r²SCAN gives Rb3AgF4 (Immm) a density of 4.424 g cm⁻³, a ⟨dNN⟩ of 2.502 Å, a lattice constant a of 3.712 Å, a cell length b of 6.651 Å, a c of 13.39 Å and an avg. distance from Rb to its 6 NNs of 2.845 Å.
r2SCAN+D3(BJ) predicts that SrAl2O4 (No. 62) has a cell volume per atom of 10.0 Å3/atom. In experiments on SrAl2O4 (P21), the volume is 13.71 Å³/atom (diffraction).
PET-MAD-S 1.6 (machine-learned potential) gives MgZrZn (No. 129) ((001)-plane biaxial strain: +2.4%) (remark: without LO-TO splitting) an ω_max(Γ) of 253 1/cm.
r²SCAN predicts that MgPbSSe (No. 160) has a cell volume per atom of 23.4 Å3/atom.
GGA-PBEsol gives gamma′-Co4N ((111)-plane biaxial strain: -1.5%) a lowest Γ-point phonon frequency excluding acoustic modes (imaginary reported as negative) of 104.8 1/cm.
GGA-PBEsol gives LiTaIrAl (No. 216) (remark: without LO-TO splitting) an ω_max(Γ) of 458 1/cm.
SG4 gives alpha-VIr (remark: without LO-TO splitting) an ω_max(Γ) of 340 1/cm.
HSE gives LuInOS (No. 67) a lowest Γ-point phonon frequency excluding acoustic modes (imaginary reported as negative) of -127.7 1/cm.
PET-OMat-S (machine-learned potential) gives Sc2MoAl5 (I4mm) (remark: without LO-TO splitting) an ω_max(Γ) of 384 1/cm.
HISS gives MoRuCoSi3 (No. 25) a DOS near EF (about ±0.4 eV) of 0.296 states/eV per atom.
r²SCAN predicts that B5PAsSb3 (No. 160) has a cell volume per atom of 15.9 Å3/atom.
r²SCAN gives ZnHg3S3Se (R3m) a cell volume per atom of 25.1 Å3/atom.